Task: estimate the DFT-LDA result for trigonal selenium (No. 152) (remark: doubtful: it relaxed to a cell whose proportions differ from the given one's by over 8%).
Answer: volume 24.0 A^3/atom
When it is measured, the volume is 26.10 Å³/atom (diffraction).

Task: estimate the rigid-ion Morse (force field) result for iron(III) oxide (Fe2O3) (No. 167).
Answer: volume 9.5 A^3/atom
Experimentally, Fe2O3 (C2/c) has a volume of 10.07 Å³/atom (293 K, diffraction).

Task: estimate the SevenNet-l3i5 (machine-learned potential) result for AlTaN2O (No. 12).
Answer: volume 12.0 A^3/atom

Task: estimate the DFT (PBE) result for palladium silicide (Pd2Si) (No. 194) (at a pressure of 3 GPa).
Answer: volume 14.2 A^3/atom
In experiments on Pd2Si (P-62m) at ambient pressure, the volume is 13.94 Å³/atom (diffraction).